Task: estimate the DFT (r2SCAN) result for ScRu3B2 (space group P6/mmm).
Answer: volume 12.6 Å³ per atom

Task: estimate the r²SCAN+rVV10 result for PtSbAs (space group P213).
Answer: volume 20.2 Å³ per atom

Task: estimate the DFT (r2SCAN) result for Ba2BiHfO6 (space group Fm-3m).
Answer: volume 15.7 Å³ per atom

Task: estimate the DFT-PBEsol result for FeIrSb5Te (space group C2/m).
Answer: volume 24.0 Å³ per atom

Q: What does r²SCAN+U give for Ti3Ta6O14 (space group P-1)?
A: The volume is 12.2 Å³ per atom.

Q: What does DFT (r2SCAN) give for TiBeSi (space group P63/mmc)?
A: The volume is 12.6 Å³ per atom.

Task: estimate the r²SCAN+rVV10 result for Rb3Cu5Se5 (space group C2221).
Answer: volume 29.4 Å³ per atom

Task: estimate the DFT (r2SCAN) result for Fe2IrAg4Au5 (space group P4/mmm).
Answer: volume 16.3 Å³ per atom

Task: estimate the r²SCAN+U result for LiCo4GaO8 (space group F-43m).
Answer: volume 9.1 Å³ per atom

Task: estimate the DFT (r2SCAN) result for AgAuZn2 (space group Fm-3m).
Answer: volume 15.5 Å³ per atom
When it is measured, the volume is 15.60 Å³/atom (diffraction).

Task: estimate the DFT (r2SCAN) result for Ti4Si2N7 (space group R-3m).
Answer: volume 10.0 Å³ per atom

Task: estimate the DFT (r2SCAN) result for Cr2BeSi3 (space group P3112).
Answer: volume 11.2 Å³ per atom

Q: What does r²SCAN+rVV10 give for Ni2AsSe (space group P-6m2)?
A: The volume is 14.5 Å³ per atom.

Q: What does DFT (r2SCAN) give for LiAlSi5 (space group Cmc21)?
A: The volume is 20.0 Å³ per atom.

Task: estimate the DFT (r2SCAN) result for CaNiCuP2 (space group I-4m2).
Answer: volume 14.6 Å³ per atom

Q: What does r²SCAN+rVV10 give for HgZnO2 (space group I-4m2)?
A: The volume is 16.0 Å³ per atom.

Q: What does HSE06+D3 give for InGaTe2 (space group I4/mcm)?
A: The volume is 27.8 Å³ per atom.

Q: What does vdW-DF3-opt2 give for PdRe2O8 (space group P-4)?
A: The volume is 16.9 Å³ per atom.

Q: What does hybrid DFT (HSE06) give for Na2PbCd3O6 (space group P3112)?
A: The volume is 13.0 Å³ per atom.

Q: What does DFT (r2SCAN) give for LuPdCu3Sn (space group R3m)?
A: The volume is 15.7 Å³ per atom.

Q: What does HSE06+D3 give for SnS2 (space group R-3m)?
A: The volume is 22.0 Å³ per atom.

Q: What does DFT (r2SCAN) give for Gd2Ta2O5N2 (space group I4122)?
A: The volume is 12.9 Å³ per atom.

Q: What does DFT (r2SCAN) give for Ba4Pt11In (space group R3m)?
A: The volume is 24.9 Å³ per atom.

Q: What does DFT (r2SCAN) give for ScZr3Ru4 (space group R-3m)?
A: The volume is 17.1 Å³ per atom.